First-principles data

Calculations on ZnGeS2 [R-3m] with PET-OMat-S (machine-learned potential) yield a volume of 18.4 Å³/atom.

With PBEsol, we obtain for ReW2O9 [Cmmm] a density of states within about 0.4 eV of the Fermi level of 0.138 states/eV per atom.

Calculations on MgCu2SiO4 [P-3m1] (at 2 GPa) with PBE (remark: doubtful) yield a density of states within about 0.2 eV of the Fermi level of 0.337 states/eV per atom.

With MACE-MPA-0 (machine-learned potential), we obtain for ordered GaP0.125As0.875 [Cm] a volume of 23.3 Å³/atom.

With GFN1-xTB (tight binding), we obtain for WZrS4 [P2/m] (1.5 GPa) (remark: doubtful: it relaxed to a cell whose proportions differ from the given one's by over 8%) a volume of 18.4 Å³/atom.

Calculations on Nb3ZrO8 [I-42m] (-1.5% biaxial strain in the (110) plane) with PBE (remark: doubtful) yield a density of states within about 0.4 eV of the Fermi level of 0.790 states/eV per atom.

With PBE, we obtain for PdNi [P-6m2] (+1.5% biaxial strain in the (10-10) plane, other dimensions held) a mean distance to the nearest neighbour of 2.660 Å, a shortest distance from Ni to its first shell of neighbours of 2.660 Å and a longest distance from Ni to its first shell of neighbours of 2.746 Å.

Calculations on chalcopyrite CuAlSe2 [I-42d] (+1.5% biaxial strain in the (001) plane) with PBEsol yield an energy relative to the unstrained cell of 2.270 meV/atom and a mean in-plane stress, positive in tension of 1.150 GPa.

Calculations on 15R-ZnS (ε_biax = -2% in the (0001) plane) with PBE yield a volume of 19.6 Å³/atom. In the lab, unstrained ZnS (15-layer polytype, R3m) shows a volume of 19.85 Å³/atom (diffraction).

Calculations on GaFe2N [P21] with PBEsol yield a shortest distance from Ga to its first shell of neighbours of 2.198 Å and a longest distance from Ga to its first shell of neighbours of 2.198 Å.

With PBEsol, we obtain for Nb2TaTi3C6 [P2/m] (applied [100]–[001] shear of +1.5%) a calculated band gap of 0.00 eV.

With PBEsol, we obtain for WO3 [P-421m] (+0.5% uniaxial strain along [110]) a calculated smallest direct gap of 1.233 eV. When unstrained WO3 (P21/c) is measured, the smallest direct gap is 3.5 eV (direct optical gap, photoelectrochemical).

With PBE+D3(BJ), we obtain for Sb2SeTe2 [R3m] (+1% uniaxial strain along [11-20]) a volume of 29.6 Å³/atom. Experimentally, unstrained Sb2SeTe2 (R-3m) has a volume of 30.32 Å³/atom (302 K, diffraction).

With PET-OMat-S (machine-learned potential), we obtain for AlGa2PAs2 [Imm2] (ε_biax = +0.5% in the (001) plane) an energy relative to the unstrained cell of 0.394 meV/atom and a mean in-plane stress, positive in tension of 0.544 GPa.

With r2SCAN+rVV10, we obtain for ordered Hf0.25Ti0.75Si2 [Amm2] a calculated band gap of 0.00 eV.

Calculations on ordered Si0.25Ge0.75O2 [C2] with optB88-vdW yield a hole mass (harmonic mean over directions) of 2.829 m_e.

With LDA, we obtain for ordered Cd0.5Hg0.5Se [Pmn21] a volume of 27.8 Å³/atom.

Calculations on ordered W0.6Mo0.4 [Fmmm] (biaxially strained by -3.6% in the (100) plane, cell otherwise fixed) with PBE yield a density of states within about 0.2 eV of the Fermi level of 0.501 states/eV per atom, an energy relative to the unstrained cell of 97.68 meV/atom and a mean in-plane stress, positive in tension of -29.23 GPa.

Calculations on Si5C3Ge2 [Imm2] (+1% biaxial strain in the (001) plane) with r²SCAN yield a volume of 14.1 Å³/atom.

With PBE, we obtain for wurtzite GaAs [P63mc] an elastic Debye temperature of 322.4 K. In experiments on GaAs (zincblende, F-43m), the Debye temperature is 340 K.

With PBEsol, we obtain for Ba2TiTaO6 [P4/mmm] an energy of formation of -3.14 eV/atom.

Calculations on BN [Fmm2] with r2SCAN+rVV10 yield a volume of 8.9 Å³/atom. Experiment gives BN (F-43m) a volume of 5.91 Å³/atom (diffraction).

With r²SCAN, we obtain for TiNbVN3 [Imm2] (+2.25% shear strain between [100] and [001]) a mean distance to the nearest neighbour of 2.076 Å, a shortest distance from Ti to its first shell of neighbours of 2.026 Å and a longest distance from Ti to its first shell of neighbours of 2.135 Å.

With r²SCAN, we obtain for Cs2Zn3ZrF12 [R-3m] (+3.6% biaxial strain in the (0001) plane, other dimensions held) (remark: doubtful) a mean in-plane stress, positive in tension of 3.927 GPa.

Calculations on InCuAu [P3m1] with MACE-MPA-0 (machine-learned potential) yield a lowest optical phonon at the zone centre (negative if imaginary) of 48.66 cm⁻¹.

With PBEsol+SOC, we obtain for an ultrathin sheet of AlScO3 (remark: doubtful) a hole mass (harmonic mean over directions) of 8.495 m_e.

Calculations on Ag4AsBr [R-3m] with LDA yield a density of states within about 0.2 eV of the Fermi level of 0.172 states/eV per atom.

Calculations on Ti2BiKO6 [Pmm2] (same cell size and shape as KBiHf2O6) with PBE (remark: doubtful) yield a hole mass (harmonic mean over directions) of 2.083 m_e.

Calculations on ordered Ga0.25Al0.75N [P3m1] with PBE (remark: without LO-TO splitting) yield a top optical phonon of 794 cm-1.

Calculations on PbCdSeTe [R3m] with r²SCAN yield a density of 5.961 g/cm³, a mean distance to the nearest neighbour of 2.826 Å, a lattice constant a of 4.404 Å, a lattice constant c of 26.18 Å and a mean distance from the Pb site to its 4 nearest neighbours of 3.117 Å.

With HSE06@PBE, we obtain for Mo3WSe2Te6 [Pm] (ε_biax = +1% in the (001) plane) a calculated band gap of 1.08 eV.

Calculations on NbAlO4 [Pnc2] (ε_biax = -2.25% in the (100) plane) with AM05 yield an energy relative to the unstrained cell of 12.94 meV/atom and a mean in-plane stress, positive in tension of -9.473 GPa.